DFT results

As measured, TiS2 (P-3m1) has a density of 3.22 g/cm³ (approximate).
Q: What does HSE06+D3 give for TiS2 (R-3m, rhombohedral)?
A: The computed minimum vertical gap between the valence and conduction bands is 1.07 eV, the density ρ is 3.14 g/cc and the formation energy with respect to competing phases is 45 meV/atom.

Task: estimate the r²SCAN+rVV10 result for Cs2Ba3Au18 (R-3m, rhombohedral).
Answer: modulus of rigidity (G) 17 GPa and elastic modulus 45 GPa

Task: estimate the PBEsol result for Zr3Os3SiP2 (P-62m, hexagonal).
Answer: atomic volume 15.2 Å³/atom

Q: What does r²SCANh give for MgV2O6 (P-3)?
A: The computed electronic band gap is 3.85 eV.

Task: estimate the HSE06 result for Na6Ta4O13 (P2_1, monoclinic).
Answer: computed minimum vertical gap between the valence and conduction bands 3.69 eV, computed Eg^SOC 3.68 eV, density ρ 6.41 g/cc and formation energy with respect to competing phases 63 meV/atom

Task: estimate the r2SCAN result for the (0001) surface of Pd2W2Mo3N3 (P3m1).
Answer: surface energy γ 1.58 J m-2

Q: What does PBEsol give for SrMgCdP2 (P2_1/c, monoclinic)?
A: The static dielectric constant for point-charge screening is 16.4.

Task: estimate the r2SCAN result for Zr8Zn24H (P4/mmm, tetragonal).
Answer: density ρ 7.25 g/cc, cohesive energy of the solid 2.80 eV/atom and electronic density of states at the Fermi level N(EF) 0.578 per eV per atom

When InSb (F-43m) is measured, the volume is 34.12 Å³/atom (diffraction).
Task: estimate the r²SCAN+rVV10 result for InSb (R-3m).
Answer: atomic volume 33.9 Å³/atom

Task: estimate the r²SCAN+U result for Ba7Ru8O32 (P1, triclinic).
Answer: atomic volume 17.6 Å³/atom

Q: What does r2SCAN give for the (511) surface plane of TaNb2Re3 (Cmmm, orthorhombic)?
A: The E_vac − EF is 4.34 eV.

Task: estimate the r²SCAN+rVV10 result for Ca3La2Ni7 (P-3m1).
Answer: modulus of rigidity (G) 22 GPa and elastic modulus 57 GPa